DFT results

fluorite TiO2 [Fm-3m] / MS2 / hole conductivity effective mass (directional harmonic mean): 0.566 m0 [experiment: TiO2 (anatase, I41/amd): hole mass = 0.8 m_e (298 K)]
GaInP2 [P3m1, #156], at 6 GPa / MACE-MPA-0 (machine-learned potential) / mean atomic volume: 22 Å^3/atom
Al2LuYO6 [I-42m, #121], at 10 GPa / PET-OMat-S (machine-learned potential) / min. optical phonon freq. at Γ (imag. as negative): -191.8 cm⁻¹
In5BN6 [P31m, #157] / GFN1-xTB (tight binding) / bulk modulus: 99 GPa
KInP2S7 [C2], -1.5% biaxial strain in the (001) plane / DFT (PBEsol) / mean atomic volume: 24 Å^3/atom [experiment: unstrained KInP2S7 (C2): volume = 24.74 Å³/atom (diffraction)]
Al3InSb4 [R3m, #160] / PET-OMat-S (machine-learned potential) / formation enthalpy: -0.1 eV per atom
ZnMgO2 [P4/mmm, #123] / vdW-DF-cx (remark: without LO-TO splitting) / highest Γ-point phonon frequency: 489 cm⁻¹
LiI (lithium iodide) [Fm-3m, #225] / hybrid DFT (HSE06) / theoretical electronic band gap: 5.2 eV [experiment: band gap = 6.1 eV (rock salt, mostly low-temperature values)]
NaBiS2 (sodium bismuth sulfide) [R-3m, #166], +0.8% isotropic strain within the (0001) plane / DFT-LDA / electron effective mass m*: 0.22 m0
Zn10CdCa [P6/mmm, #191], +1.2% [11-20] uniaxial strain / DFT (PBE) (remark: doubtful) / elastic strain energy: 0.058 meV atom⁻¹
Ga2SeS [R3m, #160] / DFT-LDA (remark: without LO-TO splitting) / highest Γ-point phonon frequency: 346 cm⁻¹ [experiment: GaSe0.5S0.5 (alloy, layered hexagonal, P63/mmc): highest zone-centre phonon = 340 cm⁻¹ (Raman spectroscopy)]
ZrHf2S4Se2, freestanding sheet, uniaxial Δa/a0 = +3.2%, with a the shortest lattice vector / DFT (PBE) / theoretical direct band gap: 1.189 eV
Ga2La [P6/mmm, #191] / DFT (PBEsol) / mean atomic volume: 23 Å^3/atom [experiment: volume = 23.72 Å³/atom (293 K, diffraction)]
Al2ScLaO6 [P4/mmm, #123] / RPBE / formation enthalpy: -2.9 eV per atom
VLiI2F [P2/m] / MACE-MPA-0 (machine-learned potential) / Γ-point frequency of the computational cell's topmost phonon branch: 386.9 cm⁻¹
BaSi (barium monosilicide) [Cmcm, #63] / DFT (PBEsol) (remark: doubtful) / average electron speed at the Fermi level: 2.893 10⁵ m/s
AgO [P42/mmc], +0.75% biaxial strain in the (001) plane / DFT (PBEsol) / min. optical phonon freq. at Γ (imag. as negative): 120.0 cm⁻¹
CuAuLi4Sb2 [R3m, #160], +2% isotropic strain within the (0001) plane / PET-OMat-S (machine-learned potential) / mean atomic volume: 18 Å^3/atom
WMo2GeSi5 [Cm], -3.6% uniaxial strain along [010], other dimensions held / MACE-MPA-0 (machine-learned potential) / elastic strain energy: 32.72 meV atom⁻¹ / applied uniaxial stress (σ > 0 for tension): -21.87 GPa
NbSiBi [P4/nmm] / PET-OMat-S (machine-learned potential) / mean atomic volume: 20 Å^3/atom
Pt4GeSi3 [Pm, #6], -0.5% isotropic strain within the (010) plane / DFT (PBEsol) / maximum distance from Ge to its first-shell neighbors: 2.909 Å / out-of-plane strain ε⊥ for the (010) orientation: 0.656 %
GaScSe2Te [R3m, #160] / PBE+D3(BJ) / mean atomic volume: 24 Å^3/atom
CuAgCo2 [P2/m, #10] / EAM (force field) / mean atomic volume: 13 Å^3/atom
Pt6GeSi2 [P-6, #174], at 9 GPa / DFT (PBE) / density of states within about 0.2 eV of the Fermi energy: 0.213 states/eV per atom